Calculated properties

crystal	symmetry	case	method	remark	result	measured
InAlP$_2$	P$\bar{4}$m2, No. 115	+2% biaxial strain in the (001) plane	GGA-PBEsol	-	energy relative to the unstrained cell 5.672 meV/atom; mean in-plane stress, positive in tension 1.971 GPa	-
Ca2PI	R-3m	+2.4% uniaxial strain along [11-20]	GGA-PBE	-	hole mass (harmonic mean over directions) 0.703 m_e; energy relative to the unstrained cell 3.174 meV/atom; uniaxial stress, positive in tension 1.427 GPa	-
Zn2SeTe	R3m	-	GGA-PBE	-	lowest optical phonon at the zone centre (negative if imaginary) 47.16 cm⁻¹	-
TiO$_2$ (titania)	P3$_2$21, No. 154	-	GGA-PBEsol	-	volume 19.7 Å³ per atom	TiO2 (P42/mnm): volume 10.39 Å³/atom (diffraction)
GaB$_5$P$_6$	Cm, No. 8	-0.75% biaxial strain in the (001) plane	GFN1-xTB (tight binding)	-	computed smallest direct gap 0.653 eV	-
BaS (barium sulphide)	P6$_3$/mmc, No. 194	+2.4% uniaxial strain along [1-100], other dimensions held	PET-OMat-S (machine-learned potential)	without LO-TO splitting	highest zone-center phonon frequency 219 cm⁻¹	unstrained BaS (Fm-3m): highest zone-centre phonon 150 cm⁻¹ (infrared reflection TO mode)
BaCaHf$_2$O$_6$	P4/mmm, No. 123	-	GGA-PBE	-	mean electron effective mass 0.48 electron masses	-
PbLi$_6$Sc	R$\bar{3}$m, No. 166	on the lattice of NaLi6Sc	GGA-PBEsol	-	mean distance to the nearest neighbour 2.925 Å; mean distance from the Pb site to its 8 nearest neighbours 2.979 Å	-
WO$_2$ (tungsten dioxide)	P2$_1$/c, No. 14	-	DFT-LDA	-	volume 9.7 Å³ per atom	volume 11.09 Å³/atom (diffraction)
Ga4AlN5	R-3m	-	optB88-vdW	doubtful	hole mass (harmonic mean over directions) 0.689 m_e	-
Ba$_4$Mg$_2$In$_2$Si$_3$Ge	Fmm2, No. 42	+0.5% uniaxial strain along [001]	GGA-PBEsol	-	density of states within about 0.4 eV of the Fermi level 0.487 states/eV per atom; energy relative to the unstrained cell 0.189 meV/atom; uniaxial stress, positive in tension 0.421 GPa	-
Cd$_2$Zn$_3$SeTe$_4$	R3m, No. 160	at 1 GPa	rev-vdW-DF2	-	volume 30.2 Å³ per atom	-